## chalcopyrite MnGeP2
BLYP results
lattice constant a: 5.635 Å
lattice constant c: 10.869 Å

## Cd4P2I3 (Pbca), geometry from r2SCAN plus rVV10 nonlocal correlation
HSE results
computed least direct gap: 2.39 eV

## YNiSb (F-43m)
r²SCAN+rVV10 results
energy of formation: -1.00 eV per atom

## scheelite-type PbMoO4
revPBE results
bulk modulus: 56 GPa
observed: bulk modulus = 72 GPa

## NaH3Se2O6 (P21/c)
DFT-LDA results
computed least direct gap: 4.51 eV
observed: optical gap = 4.95 eV (α, single crystal, 293 K, optical absorption edge)

## Nb2C (Pnma)
DFT-LDA results
volume: 13.5 Å³ per atom

## SbSeI (Pnma)
SCAN results
remark: without LO-TO splitting
top optical phonon: 214 cm⁻¹
observed: SbSeI (Pnma): highest zone-centre phonon = 206 cm⁻¹ (film, Raman scattering)

## orthorhombic GdScO3
r²SCANh results
computed band gap: 5.85 eV